Computed values

CdGaSbS (space group R3m)
functional: r2SCAN
volume: 27.2 Å³ per atom

ordered CuScS₁.₅Te₀.₅ (space group No. 5)
functional: PET-OMat-S (machine-learned potential)
shear modulus (Hill average): 30.85 GPa
Young's modulus (Hill average): 80.49 GPa
highest zone-centre vibration of the computed cell: 357.9 cm⁻¹
Poisson's ratio (Hill average): 0.305
longitudinal speed of sound in a polycrystal: 4.885 km/s
transverse speed of sound in a polycrystal: 2.589 km/s

ordered BaS₀.₅Te₀.₅ (space group No. 166)
functional: LDA
volume: 35.6 Å³ per atom

ordered GaTe₀.₇₅Se₀.₂₅ (space group No. 156), +2.25% shear strain between [0001] and [11-20]
functional: HSE06+D3
mean distance to the nearest neighbour: 2.531 Å
shortest distance from Se to its first shell of neighbours: 2.535 Å
longest distance from Se to its first shell of neighbours: 2.536 Å

WRh2 (space group Cmcm)
functional: SevenNet-0 (machine-learned potential)
volume: 14.7 Å³ per atom

ordered K₀.₇₅Rb₀.₂₅F₂ (space group No. 71)
functional: PBEsol
calculated band gap: 0.00 eV

HfNa₂SO₆ (space group No. 148)
functional: MS1
remark: doubtful
hole mass (harmonic mean over directions): 2.119 m_e

ZrPtGe (space group F-43m)
functional: LDA
calculated smallest direct gap: 1.780 eV

Cs4BaSr3Bi4 (space group I-42m)
functional: PBEsol
volume: 49.5 Å³ per atom

paratellurite (tellurium dioxide), -2% biaxial strain in the (110) plane
functional: r2SCAN
remark: without LO-TO splitting
highest zone-center phonon: 778 cm⁻¹
experiment: TeO2 (P41212): highest zone-centre phonon = 786 cm⁻¹ (at 85 K, by Raman scattering, on a single crystal)

EuMnSbF (space group Pmmn), at 3 GPa
functional: SOGGA11-X
calculated band gap: 2.80 eV

Cu₂NiLa (space group No. 160)
functional: r2SCAN
resistivity from phonons at 300 K (in the basal plane): 20.41 μΩ cm
resistivity from phonons at 300 K (along c): 58.88 μΩ cm
electron-phonon coupling constant λ: 0.301
electrons' mean free path at 300 K: 6.730 nm

YCuW2O8 (space group P-1)
functional: GW (G0W0 from HSE06)
calculated band gap: 2.65 eV

Pt₆Mg₂C (space group No. 225)
functional: SCAN
volume: 14.1 Å³ per atom

MoSiGe (space group No. 153), -0.75% biaxial strain in the (0001) plane
functional: PBEsol
volume: 13.9 Å³ per atom

PbCO₂Cl (space group No. 12), -1% biaxial strain in the (010) plane
functional: SCAN
calculated smallest direct gap: 3.441 eV

Sn₄InSr (space group No. 12)
functional: vdW-DF2
density of states within about 0.4 eV of the Fermi level: 0.427 states/eV per atom

MgCsRbBr₃Cl (space group No. 44)
functional: r2SCAN+D3(BJ)
calculated band gap: 4.78 eV

TaTiZn4 (space group Pmmm), on the lattice of ZrTiZn4
functional: PBEsol
density of states within about 0.2 eV of the Fermi level: 0.663 states/eV per atom
Drude plasma energy (mean over directions): 3.088 eV
resistivity times mean free path, ρλ (mean over directions): 16.63 10⁻¹⁶ Ω m²

AuMnHf₂ (space group No. 123)
functional: PBEsol
elastic constant C13: 145.8 GPa
elastic constant C33: 209.3 GPa
elastic constant C44: 50.51 GPa
Poisson's ratio (Hill average): 0.368
longitudinal speed of sound in a polycrystal: 3.943 km/s
transverse speed of sound in a polycrystal: 1.802 km/s

LaScTa2O8 (space group C2), -3% biaxial strain in the (100) plane, other dimensions held
functional: HSE06
calculated smallest direct gap: 5.478 eV

A15 SnMo₃
functional: r2SCAN+SOC
formation energy: 0.05 eV per atom

Ga₂InP₃ (space group No. 119), -3% biaxial strain in the (001) plane
functional: HSE06
calculated band gap: 1.99 eV

BiLaLi₂Se₂S₂ (space group No. 10)
functional: r2SCAN
mean electronic relative permittivity: 7.202
long-wavelength refractive index (mean over directions): 2.684